formula, space group, method, volume per atom [Å3/atom], expt.
V4Cr5, I4/mmm, GGA-PBEsol, 11.8, -
Cr2Ga2Se5S, Cm, rev-vdW-DF2, 21.8, -
ZnCoTe2O6, P21/c, PBE0, 12.2, -
HfGe2, P6222, GGA-PBEsol, 17.2, HfGe2 (Cmcm): volume = 18.03 Å³/atom (diffraction)
Zr2Fe8SiGe3, Amm2, MACE-MPA-0 (machine-learned potential), 13.4, -
Mg6STe5, C2/m, HSE06 hybrid DFT, 24.5, -
Na3AuCo4O8, Imm2, HSE06 hybrid DFT, 10.1, -
Nb3Ag2, Fmmm, BEEF-vdW, 18.2, -
AuInSb, F-43m, GGA-PBEsol, 24.7, -
AgSbTe2, C2/m, GGA-PBEsol, 27.0, "AgSbTe2 (P4/mmm): volume = 27.91 Å³/atom (293 K, diffraction)"
K2CdCl2Br2, I4/mmm, MS1, 32.8, -
Ti4NiGaN2, P-6m2, GGA-PBEsol, 12.1, -
WPt, Pmma, vdW-DF2, 16.8, -
ZrW2Cr2MoN6, P312, GGA-PBEsol, 9.7, -
BeAg2SnSe4, I-42m, MS0, 24.3, -
Rb2Ag2HfTe4, C222, PET-OMat-S (machine-learned potential), 36.5, -